Calculated properties

Within GLLB-SC, SnZnO2 (space group P4mm, tetragonal) (at a pressure of 6 GPa) is found to have a m_e* of 0.48 m₀.

SnCs4S4 (space group P-43m, cubic) ([110] axis strained uniaxially by +0.75%) was studied in HSE06@PBE, where its theoretical VBM–CBM gap equals 3.19 eV.

Within PBE+D3, Al2NP (space group R3m) (-0.5% uniaxial strain along [11-20]) is found to have a strain energy of 0.158 meV atom⁻¹ and a uniaxial stress (+ tensile, − compressive) of -0.721 GPa.

SnNb2O6 (space group P-3m1, trigonal) was studied in GGA-PBEsol, where its lowest zone-centre optic mode frequency (negative when imaginary) equals -40.48 cm^-1.

Within HSE06@PBE, PbK4CTe (space group R3m, rhombohedral) is found to have a theoretical minimum vertical band gap of 1.659 eV.

Al4P2BiSb (space group Pmm2, orthorhombic) ([010] axis strained uniaxially by -2.4%) was studied in rSCAN, where its theoretical VBM–CBM gap equals 0.33 eV.

TiHf3S8 (space group P2/m, monoclinic) was studied in GGA-PBE (remark: doubtful), where its m_e* equals 0.59 m₀.

Co2PtPd (space group Pmmm) was studied in MACE-MPA-0 (machine-learned potential), where its modulus of rigidity (Hill average) equals 98.80 GPa, its VRH Young's modulus equals 254.1 GPa, its VRH Poisson's ratio equals 0.286, its v_L (polycrystal) equals 5.054 km/s, its transverse wave speed c_T in a polycrystalline solid equals 2.767 km/s and its Debye temperature (elastic) equals 385.8 K.

Within GGA-PBEsol, W3TaTi4C4 (space group Cm, monoclinic) (biaxial ε_∥ = +1%, (001) plane) is found to have a cell volume per atom of 12.7 Å³ per atom.

When CdV2O6 (C2/m) is measured, the volume is 12.01 Å³/atom (diffraction). Within GGA-PBEsol, brannerite-type cadmium metavanadate (space group C2/m, monoclinic) is found to have a cell volume per atom of 11.8 Å³ per atom.

Within rev-vdW-DF2, TaPtS4 (space group P2/m) is found to have a DOS within ~0.2 eV of E_F of 0.581 states/eV per atom.

Within GGA-PBE, WTa4C5 (space group R-3m, rhombohedral) is found to have a cell volume per atom of 11.1 Å³ per atom.

Ga5AlAs6 (space group Pmm2) was studied in GGA-PBEsol, where its theoretical VBM–CBM gap equals 0.63 eV.

Within PBEsol+D3(BJ), Bi3Ga2In (space group I-4m2, tetragonal) (biaxial ε_∥ = +2%, (001) plane) is found to have a DOS within ~0.2 eV of E_F of 0.142 states/eV per atom.

HgLiB2C2 (space group P-3m1, trigonal) was studied in MACE-MPA-0 (machine-learned potential) (remark: doubtful: it relaxed to a cell whose proportions differ from the given one's by over 8%), where its cell volume per atom equals 11.9 Å³ per atom.

Experiment gives SnFe3 (P63/mmc) a net moment of 1.7 μB/atom (at 2 K, by SQUID magnetometry, on a single crystal). SnFe3 (space group P63/mmc, hexagonal) (using the Fe3Ge cell parameters) was studied in GGA-PBEsol, where its magnetic moment per atom equals 1.50 μ_B/atom.

Within rVV10, MnScBC (space group P4mm, tetragonal) is found to have a magnetic moment per atom of 0.28 μ_B/atom.

Within PET-MAD-S 1.6 (machine-learned potential), In2TeS (space group Fmmm) (+1.6% biaxial strain in the (001) plane) is found to have a strain energy of 2.182 meV atom⁻¹ and an average in-plane normal stress (+ tensile, − compressive) of 0.736 GPa.

Within PBE+D3(BJ), NiPtTe2 (space group R3m, rhombohedral) is found to have a cell volume per atom of 20.6 Å³ per atom.

In experiments on Ge (Fd-3m), the volume is 22.64 Å³/atom (298 K, diffraction). Within GGA-PBEsol, Ge (space group C2/m) is found to have a cell volume per atom of 18.4 Å³ per atom.

Zr2HfO6 (space group C2, monoclinic) ([001] axis strained uniaxially by -3%) was studied in TPSS, where its m_e* equals 0.70 m₀.

NbTiCN (space group P-6m2, hexagonal) was studied in PET-MAD-S 1.6 (machine-learned potential), where its bulk modulus K equals 198 GPa.

sodium hexafluoroantimonate(V) (space group Fm-3m, cubic) was studied in RPBE, where its m_e* equals 0.97 m₀.

NbTaLi2O6 (space group R-3, rhombohedral) (biaxial ε_∥ = -1%, (0001) plane) was studied in PET-OMat-S (machine-learned potential), where its strain energy equals 1.629 meV atom⁻¹ and its average in-plane normal stress (+ tensile, − compressive) equals -2.462 GPa.